First-principles data

Formula & Space group & System & Functional & Calculated E$_{g}$ [eV] & observed \\
\hline
Ge$_{2}$Pd$_{7}$Si$_{2}$ & P3m1, #156 & - & r2SCAN & 0.0 & - \\
AlInN$_{2}$ & P$\bar{6}$m2, #187 & - & B3PW91 & 1.4 & Al0.5In0.5N (alloy, wurtzite, P63mc): optical gap = 2.56 eV (film, sputtered on sapphire, degenerate n-type 10^20-10^21 cm-3, Burstein-Moss shifted) \\
fluorite CdF$_{2}$ & Fm$\bar{3}$m, #225 & ε_[110] = -1.5%, uniaxial & vdW-DF-C09 & 2.9 & unstrained CdF2 (cubic fluorite, Fm-3m): band gap = 8.0 eV \\
Ag$_{2}$BaHfTe$_{4}$ & Cmm2, #35 & at a pressure of 4 GPa & PBEsol & 0.7 & - \\
AgCoSbSn & Pmn2$_{1}$, #31 & - & r2SCAN & 0.0 & - \\
Pb4S2SeTe & Pm & +2.25% biaxial strain in the (100) plane, other dimensions held & rev-vdW-DF2 & 0.4 & - \\
GeSi2N4 & R3m & at 4 GPa & HSE06@PBE & 3.9 & - \\
In$_{2}$STe & Pmn2$_{1}$, #31 & - & HSE06@PBE & 1.6 & - \\
W2MoSi6 & C222 & at 5 GPa & RPBE & 0.0 & - \\
Sn2PbSi & P3m1 & at 4.5 GPa & r²SCAN+D3(BJ) & 0.0 & - \\
Si$_{5}$Sn & P3m1, #156 & +2.4% shear, axes [0001] and [11$\bar{2}$0] & HSE06 & 0.5 & - \\
zincblende OZn & - & - & HSE06@PBE & 2.5 & band gap = 3.27 eV (zinc blende) \\
LuAlHfO5 & Amm2 & at 4 GPa & HSE06@PBE & 5.7 & - \\
kyawthuite (BiO$_{4}$Sb) & - & +1.2% shear, axes [010] and [001] & HSE06@PBE & 4.1 & - \\
Al$_{2}$InP$_{3}$ & P3m1, #156 & - & GW (G0W0@LDA) & 1.9 & - \\
Al$_{2}$SeTe & R3m, #160 & - & PBE+D3(BJ) & 1.0 & - \\
trigonal Br$_{9}$Cs$_{3}$Sb$_{2}$ & - & ε_[1$\bar{1}$00] = +1%, uniaxial & WC & 2.0 & unstrained Br9Cs3Sb2 (layered vacancy-ordered perovskite, P-3m1): optical gap = 2.5 eV (powder, UV-vis reflectance) \\
27R-CSi & - & - & r2SCAN & 2.4 & CSi (6H, P63mc): band gap = 3.02 eV (low temperature) \\
ScCuOTe & Pmm2 & +3% biaxial strain in the (001) plane, other dimensions held & HSE06 & 0.5 & - \\
CNNbTa & Pmm2, #25 & - & LDA & 0.0 & - \\
cubic AsIn & F$\bar{4}$3m, #216 & - & r²SCAN+D3(BJ) & 0.2 & band gap = 0.36 eV \\
PdNi & Fd-3m & - & PBEsol & 0.0 & - \\
O$_{2}$SnZn & P4mm, #99 & at a pressure of 2 GPa & PBE+D3 & 1.1 & - \\
MgO$_{8}$SiV$_{2}$ & Amm2, #38 & - & PBEsol & 0.8 & - \\